Calculated properties

## β-MoSi₂, Hf atom occupying a Mo lattice site, substitution level 1/9
HSE06 results
theoretical energy gap between occupied and unoccupied states: 0.062 eV

## Rh₂AuIn intermetallic (No. 123), Ga atom occupying an Au lattice site, 25% Ga-doped
LDA results
DOS near EF (about ±0.4 eV): 0.766 states/eV per atom

## RbSbO₂ (No. 15), (001) surface, thickness t = 9.3 Å
BEEF-vdW results
electron affinity (EA): 2.12 eV

## Mn4Co8Pb3Sb (Pm-3m)
SevenNet-0 (machine-learned potential) results
bulk modulus B0: 171 GPa

## FeCaO₂Cl (No. 12), neutral antisite Ca on the Fe sublattice, 30 atoms per supercell
HSEsol results
remark: not the ground state; doubtful
theoretical widest gap in the density of states around EF: 1.388 eV

## 2H-NbTe₂, ultrathin sheet, layer number N = 1
PBEsol+DMFT results
largest local d moment surviving at long times in the paramagnet: 0.355 μ_B
maximum instantaneous local moment of a d shell: 1.761 μ_B
quasi-particle mass in units of the bare band mass: 1.256

## VCo₃Ga₂ intermetallic (No. 123)
vdW-DF2 results
DOS near EF (about ±0.2 eV): 0.723 states/eV per atom

## HfSnPtS6, Bi substituting for Pt in a sheet, 1 in 4
LDA results
remark: doubtful
work function: 6.51 eV

## MgRuO3 (P6322)
PBEsol results
mass density: 5.295 g/cm³
average nearest-neighbor distance: 2.017 Å
a: 5.017 Å
cell parameter along the c axis: 4.989 Å
mean Mg–neighbor distance (6 nearest neighbors): 2.140 Å

## TiNbMnRu intermetallic (No. 99), (110) surface, thickness t = 19.3 Å
PBEsol results
γ_surf: 2.85 J/m^2

## Nb₂VMo intermetallic (No. 225)
HSE06 results
DOS near EF (about ±0.4 eV): 1.025 states/eV per atom

## Ca₃Mg₃In₈ intermetallic (No. 12), neutral vacancy on the Mg sublattice (next to 6 In and 2 Mg), 28 atoms per supercell
r2SCAN results
mean outward relaxation of the nearest neighbours around the defect: -0.122 Å
displacement d_max of the most displaced host atom: 0.405 Å

## BaSrSi (Pnma), Rb substituting for Ba, 1 in 8
r2SCAN results
a: 8.665 Å
lattice parameter b: 5.208 Å
cell parameter along the c axis: 9.664 Å
mean shortest interatomic distance from the doping site: 3.589 Å
ΔV/V (per-atom volumes): 0.497 %

## SrPdAgSi₂ (strontium palladium silver silicide) (No. 119), La atom occupying a Sr lattice site, substitution level 1/5
HSE06 results
DOS near EF (about ±0.4 eV): 0.331 states/eV per atom

## Ta₂PdS₆ (tantalum palladium sulfide) (No. 12)
HSE12s results
remark: doubtful
theoretical bandgap energy: 0.40 eV
lab value: Ta2PdS6 (C2/m): band gap 0.82 eV (nanostructure, 3 layers)

## ScHfCoZn intermetallic (No. 99)
r2SCAN results
remark: doubtful
largest local magnetic moment (spin contribution): 1.439 μ_B

## Zn₂HgSSe₂ (No. 8)
r2SCAN results
theoretical bandgap energy: 0.89 eV

## MgLu₂TiO₆ (magnesium lutetium titanium oxide) (No. 14), Bi atom occupying a Ti lattice site, substitution level 1/4
HSE06 results
ΔE_sub: 9.20 eV

## RbCdIrCl₆ (rubidium cadmium iridium chloride) (No. 149)
r2SCAN results
remark: doubtful
mh* (harmonic average over directions): 2.985 mₑ

## YPd5Al2 (Fmmm), Ni substituting for Al, 1 in 8
N12 results
DOS near EF (about ±0.4 eV): 0.411 states/eV per atom

## MoIr₃Al₂ intermetallic (No. 123), (110) surface, thickness t = 10.2 Å
vdW-DF3-opt1 results
work function: 5.03 eV

## NbRu4CuAl4 (Amm2)
r2SCAN results
a: 3.100 Å
lattice parameter b: 4.220 Å
cell parameter along the c axis: 21.01 Å

## CoOsF₆ (cobalt osmium fluoride) (No. 148), Au atom occupying a Co lattice site, substitution level 1/4
PBEsol results
largest local magnetic moment (spin contribution): 2.551 μ_B

## cubic ReO₃, As atom occupying an O lattice site, substitution level 1/24
MACE-MPA-0 (machine-learned potential) results
ΔE_sub: 5.18 eV